We ran HSE06 hybrid DFT on Ca3GeS [Pm-3m] and found that its calculated direct gap Eg,dir is 0.427 eV.
We ran DFT (PBE) on Hf2TiMoSi4 [Pmmm] (at 4 GPa) and found that its D(E) averaged from about 0.2 eV below to about 0.2 eV above EF is 0.631 states/eV per atom.
We ran r2SCAN meta-GGA on Sb2FeAlO6 [No. 12] (remark: doubtful) and found that its magnetic moment per atom is 0.25 Bohr magnetons per atom.
We ran DFT (PBEsol) on HfCo2Si [P4/mmm] (-1% uniaxial strain along [110]) and found that its volume is 12.4 Å^3/atom.
When ZnSiN2 [No. 156] ((0001) in-plane biaxial strain of +1.2%) is calculated with GW (G0W0 from PBE), the calculated bandgap is 1.64 eV.
We ran rigid-ion Morse (force field) on NiO [No. 136] and found that its volume is 12.4 Å^3/atom. Experiment gives NiO (Fm-3m) a volume of 9.12 Å³/atom (diffraction).
We ran PET-OMAD-S (machine-learned potential) on In2Al2N3As [No. 8] (uniaxial [010] strain of +2.4%) and found that its volume is 15.4 Å^3/atom.
We ran DFT (PBEsol) on Zr3NbMo2N6 [No. 8] and found that its D(E) averaged from about 0.4 eV below to about 0.4 eV above EF is 0.319 states/eV per atom.
When ordered Mg0.5Zn0.5Se [No. 166] (+2% strain along [0001], no Poisson relaxation) is calculated with HSE06@PBE, the calculated direct gap Eg,dir is 1.410 eV.
We ran DFT (PBE) on BaLa3Sb3S [No. 187] (external pressure of 1.5 GPa) and found that its volume is 38.7 Å^3/atom.
We ran DFT (PBEsol) on rock salt VC and found that its D(E) averaged from about 0.2 eV below to about 0.2 eV above EF is 0.544 states/eV per atom and its mean carrier speed at the Fermi energy is 4.794 10⁵ m/s.
We ran PET-OMAD-S (machine-learned potential) on ordered PtGe0.25Si0.75 [No. 26] (remark: without LO-TO splitting) and found that its maximum zone-center phonon frequency (no LO-TO splitting) is 408 cm⁻¹.
When MoGeC2 [No. 156] is calculated with PET-MAD-S 1.6 (machine-learned potential), the volume is 12.4 Å^3/atom.
When h-BN [No. 194] is calculated with GW (G0W0 from PBE), the calculated bandgap is 5.08 eV. When it is measured, the band gap is 6.1 eV (h-BN).
When ordered TiSe1.5Te0.5 [No. 156] (fixed Mo2Se3Te cell) is calculated with rev-vdW-DF2, the mean NN distance is 2.573 Å and the average Ti-site bond length (6 nearest neighbors) is 2.599 Å.
We ran DFT (PBE) on ordered Sn0.25Ge0.75S [No. 12] and found that its calculated bandgap is 0.00 eV. Experiment gives Sn0.25Ge0.75S (Pnma) a band gap of 1.4 eV (nanostructure, diffuse reflectance).